DFT results

formula	symmetry	case	method	remark	average volume per atom [Å^3/atom]	experimental value
Ca1 Cd1 Si1	Cmcm	-	SG4	-	22.3	-
Pb3 Se2 Te2 Zn1	Amm2	-	PET-OMAD-S (machine-learned potential)	-	30.0	-
Ag2 Se4 Zn1	I41/a	-	HSE12	-	21.8	-
Br6 Cs1 Sb1 Zn1	P312	-	r2SCAN	-	39.3	-
Cd4 Mg1 S1 Se4	P1	-	PET-OMAD-S+D3(BJ) (machine-learned potential)	-	26.1	-
Ga6 S1 Se5	P3m1	6 GPa	HSE06+D3(BJ)	-	20.6	-
Cd1 Pb2 S2 Se1	P3m1	-	rev-vdW-DF2	-	25.9	-
Ge1 O1 P2 Ti1	Cc	-	HSE06	-	20.9	-
Ti2CuAl3	R-3m	+0.75% biaxial strain in the (11-20) plane	MACE-MPA-0 (machine-learned potential)	-	15.5	-
In1 Ni1 Sb1	F-43m	-	vdW-DF3-opt2	-	20.3	-
S1 Tl2	P-3m1	-	HSE06	-	33.4	volume = 28.71 Å³/atom (diffraction)
Sb2 Si1 Zn1	Pna21	-	vdW-DF2	-	31.0	-
cubic perovskite CsMgCl3	Pm-3m	-	PBEsol	-	25.5	-
hexagonal HfB2	-	-	PBEsol	-	9.7	volume = 9.90 Å³/atom (diffraction)
LiZrIrSi	F-43m	-	PET-OMat-S (machine-learned potential)	-	14.9	-
MgRh2Al	P4/mmm	-	r²SCAN+rVV10	-	13.8	-
Ag2 S3 Se1 Sn1 Zn1	P1	-	PET-MAD-S 1.6 (machine-learned potential)	-	23.8	-
S1 Ti1	P-6m2	-	GFN1-xTB (tight binding)	-	15.7	S1 Ti1 (R-3m): volume = 14.86 Å³/atom (diffraction)
Ti4 Zn1	I4/mmm	-	PET-MAD-S 1.6 (machine-learned potential)	doubtful: it relaxed to a cell whose proportions differ from the given one's by over 8%	16.6	-
F6 Mo1 Sr1	P312	+1.6% (11-20) biaxial strain	PBEsol	-	17.0	-
Al2 C1 O1	P-4m2	-	PBEsol	-	11.1	-
Ge1 Si1 W1	C2/c	-	PET-OMat-S (machine-learned potential)	-	14.6	-
Ca1 H1 P1	Pnma	-	PBEsol	-	17.0	-
Cl1 H1 S1 Zr1	R3m	-	HSE06+D3(BJ)	-	16.1	-
Ag1 Au2 Hf3 Zn6	Immm	-	PBEsol	-	16.0	-
Si1 Ta1 Ti1	P-62m	-	PBEsol	-	15.4	-
BeS	Fm-3m	-	PBEsol	-	12.1	-
CdI2-type HfS2	-	-	LDA	-	20.7	-
Ca1 Mg1 O6 Sc1 W1	Cm	-	SevenNet-0 (machine-learned potential)	-	12.1	-
Ag1 Pt1 Zr6	Pm-3	-	TM	-	20.4	-
LiNbO3-type ZnGeO3	R3c	-	PBEsol	-	9.6	-
Al1 Ga1 Se5	I-4	-	r²SCAN+D3(BJ)-ATM	-	24.5	-